[PBEsol] Ga3AlO6 in Cm, -2% uniaxial strain along [001]: calculated direct band gap = 2.665 eV; vs observed: Al0.5Ga1.5O3 (alloy, monoclinic beta, C2/m): band gap = 5.15 eV (film, XPS energy loss onset)
[PBE] tungsten disulfide, 2D sheet, strained -2% along both in-plane axes: ionization energy = 5.64 eV
[rev-vdW-DF2] tungsten difluoride dioxide in #26, +1% (100) biaxial strain (remark: doubtful): m_e* = 0.92 m_e
[r2SCAN] CeYCo6B4 in P6/mmm: formation enthalpy = -0.40 eV per atom